Crystal	Symmetry	Case	Functional	Remark	Result	expt.
Co2Al5	P63/mmc	-	r2SCAN	-	lattice constant a 7.606 Å; lattice constant c 7.511 Å; density 4.462 g/cm³; mean distance to the nearest neighbour 2.366 Å; shortest distance from Al to its first shell of neighbours 2.322 Å; longest distance from Al to its first shell of neighbours 3.076 Å	a = 7.68, c = 7.61 Å (D8_11 type), density = 4.329 g/cm³ (X-ray)
Ba2SrCl6	P-62m	-	vdW-DF3-opt2	without LO-TO splitting	top optical phonon 233 cm-1	-
ordered Mg0.75Hg0.25Te0.25Se0.75	Ima2, No. 46	-	PET-OMat-S (machine-learned potential)	-	energy of formation -0.89 eV/atom	-
GaN	R3m	-	r2SCAN	-	hole mass (harmonic mean over directions) 0.414 m_e	GaN (zincblende, wurtzite): hole mass = 0.6 m_e (300 K)
LuSe5	Cmcm	-1.5% biaxial strain in the (010) plane	optB88-vdW	-	density of states within about 0.4 eV of the Fermi level 0.451 states/eV per atom	-
Ti2VS4Te2	P3m1, No. 156	-	HSE06+D3(BJ)	-	largest spin moment on one atom 1.470 μB	-
Nb5Si3 (pentaniobium trisilicide)	I4/mcm, No. 140	+1.5% uniaxial strain along [100]	PET-OMAD-S (machine-learned potential)	-	volume 16.0 Å³/atom	unstrained Nb5Si3 (I4/mcm): volume = 15.91 Å³/atom (diffraction)
ordered CdSe0.5Te0.5	P-4m2, No. 115	-	PBEsol	-	volume 31.2 Å³/atom	-
C28H20N2O2S2	P2_1/c, No. 14	at 2 GPa	PET-MAD-S 1.6+D3(BJ) (machine-learned potential)	-	lowest optical phonon at the zone centre (negative if imaginary) 37.27 cm⁻¹	-
ordered In0.75Ga0.25Te0.25Se0.75	R3m, No. 160	-1.6% uniaxial strain along [11-20]	HSE06+D3	-	calculated band gap 0.88 eV	-
trigonal potassium hexafluorogermanate	-	-1.2% biaxial strain in the (0001) plane	MACE-MPA-0 (machine-learned potential)	-	volume 15.0 Å³/atom	unstrained K2GeF6 (P-3m1): volume = 14.13 Å³/atom (diffraction)
TiW2Mo3Co7	R3m, No. 160	-	PET-OMat-S (machine-learned potential)	without LO-TO splitting	top optical phonon 372 cm-1	-
WCuAl	Imma, No. 74	-	EAM (force field)	-	lowest optical phonon at the zone centre (negative if imaginary) 47.59 cm⁻¹	-
ordered Ba0.5Sr0.5FeO3	P4/mmm, No. 123	+6.75% shear strain between [001] and [100]	OFR2	-	net moment 0.73 μB/atom	-
Na3SeO4F	I4/mcm, No. 140	-	LDA	-	energy of formation -1.71 eV/atom	-
η-AuSn4	Ccce, No. 68	started as Aea2	r2SCAN	-	density of states within about 0.2 eV of the Fermi level 0.405 states/eV per atom; energy relative to the Ccce structure 0.000 meV/atom	-
LiNbO3-type zinc metagermanate	-	-2.4% biaxial strain in the (11-20) plane	DD-RSH-CAM	-	calculated band gap 5.35 eV	-
Cd2As2O7 (cadmium pyroarsenate)	P-1, No. 2	on the lattice of Mg2As2O7	PBE0-1/3	-	onset of strong absorption (10 per μm) 6.615 eV; reflectance at 589 nm 7.649 %; refractive index at 589 nm 1.765; extinction coefficient at 589 nm 0.000; refractive index at 193 nm 2.032; extinction coefficient at 193 nm 0.131	-
Mn3P	P6_322, No. 182	-	PBEsol	not the ground state	net moment 1.30 μB/atom	-
Ga4AlAs5	I-4	+1.5% biaxial strain in the (001) plane, other dimensions held	PBEsol	without LO-TO splitting	top optical phonon 332 cm-1	-
C4H10O	P1, No. 1	at 1.5 GPa	HSE06+D3(BJ)	doubtful: the cell isn't fully relaxed	calculated band gap 7.85 eV	-
Hf3Zr3RuBi2	P-62m, No. 189	-	SevenNet-l3i5 (machine-learned potential)	-	energy of formation -0.37 eV/atom	-
Mg2ZrPbO6	R3, No. 146	+1% biaxial strain in the (0001) plane	RS-DDH	-	calculated band gap 4.26 eV	-
SiN2	Pa-3	+2.4% uniaxial strain along [001]	PBEsol	-	hole mass (harmonic mean over directions) 0.698 m_e; energy relative to the unstrained cell 8.522 meV/atom; uniaxial stress, positive in tension 15.26 GPa	-